## MgRhCuZn [Pmmm, no. 47]
r2SCAN meta-GGA results
calculated band gap Eg: 0.00 eV

## Ga2SeTe2 [Imm2, no. 44]
M06 results
calculated band gap Eg: 2.58 eV
experimental value: Ga2SeTe2 (defect zincblende with ordered vacancy planes, F-43m): band gap = 1.22 eV (optical transmission and reflectance)

## InGaAl6P8 [Cm, no. 8]
r²SCAN0 results
calculated band gap Eg: 3.22 eV

## Hf2NbSe3Te3 [P3m1, no. 156], +2% biaxial strain in the (0001) plane, other dimensions held
r²SCAN+rVV10 results
calculated band gap Eg: 0.00 eV

## TiSSe4O12 [P-1]
HSE06 hybrid DFT results
calculated band gap Eg: 2.79 eV

## antiperovskite Sc3InN [Pm-3m]
LDA+SOC results
calculated band gap Eg: 0.00 eV

## V6RuPd [Pm-3, no. 200]
r²SCAN+rVV10 results
calculated band gap Eg: 0.00 eV

## In5SbAs4 [I4/mmm], at 2 GPa
DFT-LDA results
calculated band gap Eg: 0.00 eV

## Co4P4Se3S [R3, no. 146], +1% biaxial strain in the (11-20) plane
SCAN0 results
calculated band gap Eg: 2.69 eV

## UFeS3 [Cmcm, no. 63], +0.8% uniaxial strain along [001]
OFR2 results
calculated band gap Eg: 0.00 eV

## Po3Sb2 [R-3m, no. 166]
DFT-LDA results
calculated band gap Eg: 0.00 eV

## NaCuIn2Se4 [Ama2]
PBEsol+D3(BJ) results
calculated band gap Eg: 0.00 eV

## C24H18N6 [P-1], at 1.5 GPa
HSEsol results
calculated band gap Eg: 0.48 eV

## HfS2I2 [P-1, no. 2], on the lattice of HfSe2I2
rev-vdW-DF2 results
calculated band gap Eg: 1.40 eV

## ZrTa3C4 [Pm-3m]
DFT-LDA results
calculated band gap Eg: 0.00 eV

## Pb5Sn2Te7 [Immm, no. 71], Immm order with 48% unlike pairs
OFR2 results
calculated band gap Eg: 0.61 eV

## BaMg2Si2O7 [C2/c], +1% uniaxial strain along [100]
HSE06 hybrid DFT results
calculated band gap Eg: 6.43 eV

## Cs2PdS2 [Cmc21, no. 36], -3.6% biaxial strain in the (100) plane
DFT (PBEsol) results
calculated band gap Eg: 1.01 eV

## α-Li3N, -1.2% biaxial strain in the (0001) plane
GW (G0W0@PBE) results
calculated band gap Eg: 1.77 eV
experimental value: unstrained Li3N (P6/mmm): band gap = 2.2 eV (300 K)

## Hg2Cd4S3Se3 [P3m1, no. 156], +1.6% biaxial strain in the (0001) plane
GW (G0W0@r²SCAN) results
calculated band gap Eg: 0.74 eV

## Pd2GeO6 [C2/m]
rev-vdW-DF2 results
calculated band gap Eg: 1.16 eV

## Zr4HfAlN6 [C2/m, no. 12], +0.5% biaxial strain in the (001) plane
r2SCAN meta-GGA results
calculated band gap Eg: 0.00 eV

## HfZrTaSe6 [P3m1, no. 156]
r2SCAN meta-GGA results
calculated band gap Eg: 0.00 eV

## Si [I4/mmm]
MN15-L results
calculated band gap Eg: 0.00 eV
experimental value: Si (diamond cubic, Fd-3m): band gap = 1.12 eV (300 K, absorptance spectroscopy with Tauc analysis)